First-principles data

| crystal | symmetry | system | theory | remark | formation energy [eV/atom] | observed |
|---|---|---|---|---|---|---|
| Zn2CdHg4STe6 | Cm | - | DFT (PBEsol) | - | -0.25 | - |
| Ca2OF2 | P-3m1 | - | DFT-LDA | - | -3.81 | - |
| ScPd2Ga7 | I4/mmm | - | SevenNet-0 (machine-learned potential) | - | -0.49 | - |
| LaNiGe | P63/mmc | - | MACE-MPA-0 (machine-learned potential) | - | -0.72 | - |
| SrZrF6 | Fm-3m | - | DFT-LDA | doubtful: it includes the strain energy of another functional's geometry | -4.10 | - |
| YLuCu2Si2 | P-6m2 | - | DFT (PBEsol) | - | -0.70 | - |
| Cs2TaSBr5 | I4mm | - | r2SCAN meta-GGA | - | -1.68 | - |
| TeAsCl | C2/m | - | r²SCAN+D3(BJ) | - | -0.35 | - |
| BeHgGe2P4 | Ama2 | - | r2SCAN meta-GGA | - | -0.11 | - |
| Hf3Si4C2Ge5 | R3m | - | DFT-LDA | - | 0.20 | - |
| C10H12P2O4 | P-1 | - | HSE06+D3(BJ) | - | -0.26 | - |
| GaAl3BAs5 | R3m | R3m ordered phase, 21% dissimilar pairs | HSE06 hybrid DFT | - | -0.36 | - |
| NaSrSnNbO6 | F-43m | - | r2SCAN meta-GGA | - | -2.64 | - |
| IBrCl2 | P-1 | - | r²SCAN+D3(BJ) | - | -0.41 | - |
| V2MoSe2Te4 | P3m1 | - | rev-vdW-DF2 | - | -0.38 | - |
| Li2Lu2Pd2SiGe | R3m | - | DFT-LDA | doubtful: it includes the strain energy of another functional's geometry | -0.76 | - |
| MnFe5PtNi | Amm2 | - | MACE-MPA-0 (machine-learned potential) | - | -0.01 | - |
| Sc6GeTe4S | C2/m | - | DFT (PBEsol) | - | -1.29 | - |
| Mn2Co2Al7 | C2/m | - | MACE-MPA-0 (machine-learned potential) | - | -0.36 | - |
| LaYTa2O8 | I-4 | - | MACE-MPA-0 (machine-learned potential) | - | -3.41 | - |
| Au5Ag4Bi | P3m1 | - | vdW-DF-C09 | doubtful: it includes the strain energy of another functional's geometry | 0.23 | - |
| ZrPoTe | P63mc | - | TM | doubtful: it includes the strain energy of another functional's geometry | -0.79 | - |
| BaTiH4 | R-3m | - | DFT (PBEsol) | - | -0.29 | - |
| Lu6Te2S | C2/m | - | PET-MAD-S 1.6 (machine-learned potential) | - | -0.97 | - |
| Hg2Zn5S5Se2 | R3m | - | PET-OMat-S (machine-learned potential) | - | -0.57 | - |
| Fe3Ir | Immm | - | DFT (PBEsol) | - | 0.00 | - |
| CaTiIrAl | P4222 | - | optB88-vdW | doubtful: it includes the strain energy of another functional's geometry | -0.44 | - |
| La2AlSi2 | Immm | - | DFT (PBEsol) | - | -0.68 | - |
| YTiH6 | Fm-3m | - | SevenNet-l3i5 (machine-learned potential) | - | -0.09 | - |
| ErAgS2 | I41md | - | PET-OMat-S (machine-learned potential) | - | -1.32 | - |
| LaFeO3 | Pnma | - | DFT (PBEsol) | - | -2.51 | formation enthalpy -1374 kJ/mol (298 K) |
| Mo2PdNiSi2 | F-43m | - | DFT (PBEsol) | - | 0.09 | - |